DFT (PBE) run on tetragonal SrMnPb2 in P4/nmm finished: mean atomic volume = 31.0 A^3/atom
MACE-MPA-0 (machine-learned potential) run on trigonal In2BAs3 in P3m1, +0.5% [0001] uniaxial strain finished: mean atomic volume = 24.6 A^3/atom
DFT (PBE) run on LiBS2 in R3m finished: mean atomic volume = 15.4 A^3/atom
r2SCAN+D4 run on CsNS in Amm2 finished: mean atomic volume = 25.6 A^3/atom
SevenNet-0 (machine-learned potential) run on RbLiSO in P3m1 finished: mean atomic volume = 24.6 A^3/atom
DFT (PBEsol) run on elemental silicon-I finished: mean atomic volume = 20.0 A^3/atom; vs measured: volume 20.02 Å³/atom (diffraction)
r2SCAN meta-GGA run on cubic sodium yttrium bromide in Fm-3m, external pressure of 4 GPa finished: mean atomic volume = 29.9 A^3/atom
DFT (PBEsol) run on tetragonal ScInN2 in P4/mmm, external pressure of 3 GPa finished: mean atomic volume = 11.7 A^3/atom
PET-MAD-S 1.6 (machine-learned potential) run on rhombohedral KRbCd2O3 in R-3m finished: mean atomic volume = 26.7 A^3/atom
DFT-LDA run on rhombohedral SnTiN2 in R-3m, external pressure of 5 GPa finished: mean atomic volume = 11.5 A^3/atom
DFT (PBEsol) run on cubic Ta2MoOs in Fm-3m finished: mean atomic volume = 16.0 A^3/atom
DFT (PBEsol) run on rhombohedral PbCdSe2 in R3m finished: mean atomic volume = 32.9 A^3/atom